| crystal | space group | system | method | result | experiment |
|---|---|---|---|---|---|
| monoclinic nickel dihydroxide (Ni(OH)₂) | Cm | - | harmonic phonons (r2SCAN, with PBEsol+U's Born charges) | minimum optical phonon frequency at q = 0 (r2SCAN, imaginary given as negative) 156 cm⁻¹; r2SCAN wavenumber of the highest optical mode at Γ excluding the non-analytical term 3757 cm⁻¹; lowest cell-doubling phonon frequency (r2SCAN, negative if imaginary) 61 cm⁻¹; softest unstable phonon frequency calculated with the r2SCAN functional (negative, or 0 if there is none) 0 cm⁻¹; highest phonon frequency calculated with r2SCAN 3766 cm⁻¹; mode-averaged phonon frequency ω_avg from the r2SCAN meta-GGA 900 cm⁻¹ | Ni(OH)2 (beta, brucite type, P-3m1): highest zone-centre phonon 3636 cm⁻¹ (powder, 300 K, FTIR transmission) |
| TlLaSe4 | P4/n | temperature: 300 | DFT-r2SCAN | r2SCAN-BTE phonon thermal conductivity at room temperature, maximised over all directions 0.95 W/(m K); lattice thermal conductivity along the least conductive direction at room temperature (BTE, r2SCAN) 0.34 W/(m K); anisotropy factor κ_lat(max)/κ_lat(min) at room temperature from the BTE with the r2SCAN meta-GGA 2.76; mean κ_lat at room temperature with no phonon–isotope scattering (r2SCAN phonon BTE) 0.75 W/(m K); mean phonon Γ/ω (r2SCAN, 300 K) 3.7 %; wave-like tunneling fraction of the lattice thermal conductivity at room temperature calculated with r2SCAN 15 % | - |
| cubic Dy₃S₄ | I-43d | - | DFT-r2SCAN | formation energy per atom -2.30 eV per atom | - |
| rhombohedral LuSc(BO₃)₂ | R-3 | - | DFT-r2SCAN | volumetric mass density 5.28 g cm⁻³; energy relative to competing phases 4 meV/atom; cohesive energy E_c 7.08 eV per atom | - |
| orthorhombic stannous oxide (SnO) | Iba2 | - | r2SCAN+rVV10, averaged at 300 K | average hole effective mass 0.77 m0 | - |
| orthorhombic YNiAl₄ | Cmcm | - | DFT (LDA) | average volume per atom 16.4 Å^3/atom | - |
| cubic ordered Mg₀.₅Cd₀.₅Rh | Fm-3m | - | DFT-PBEsol | volumetric mass density 9.25 g cm⁻³; N(E_F) 0.64 per eV per atom | - |
| monoclinic Y₃C | C2/m | - | r2SCAN+rVV10 | formation energy per atom -0.27 eV per atom | - |
| defect chalcopyrite cadmium aluminum selenide | I-4 | - | r2SCAN with independent particles and HSE06's gap, where absorption reaches 1 per μm | threshold energy hν for an absorption coefficient of 1 per micron 3.12 eV | - |
| hexagonal table salt (NaCl) | P6₃/mmc | - | DFT-r2SCAN | formation energy per atom -2.04 eV per atom | NaCl (halite, Fm-3m): formation enthalpy -411.26 kJ/mol (298.15 K) |
| rhombohedral Zr₂MoTc₃ | R-3m | - | DFT-r2SCAN | Allen-Dynes logarithmic average frequency ω_ln calculated with the r2SCAN functional 14.7 meV; r2SCAN London penetration depth λ_L in the clean limit 58 nm; ξ_0 (clean limit, r2SCAN) 34 nm; r2SCAN superconducting gap anisotropy on the Fermi surface 39 %; λ_ep⟨(ħω)²⟩ with the r²SCAN functional 272 meV²; depairing current density J_d of the defect-free crystal 89 MA/cm² | - |
| monoclinic tin(II) phosphite (SnHPO₃) | Cc | - | r2SCAN+rVV10 | total magnetic moment per atom 0.00 μB/atom | - |